Simulation summary

We ran DFT-LDA on FeSi-type ruthenium monosilicide (-1.5% biaxial strain in the (001) plane) and found that its volume is 12.6 Å3/atom.

We ran PET-OMat-S (machine-learned potential) on rock-salt AlP in Fm-3m and found that its volume is 16.2 Å3/atom.

When Ni2GeSi in Pmn21 is calculated with PET-MAD-S 1.6 (machine-learned potential), the volume is 12.6 Å3/atom.

We ran GGA-PBEsol on niccolite (nickel monoarsenide) and found that its volume is 13.9 Å3/atom. When it is measured, the volume is 14.07 Å³/atom (diffraction).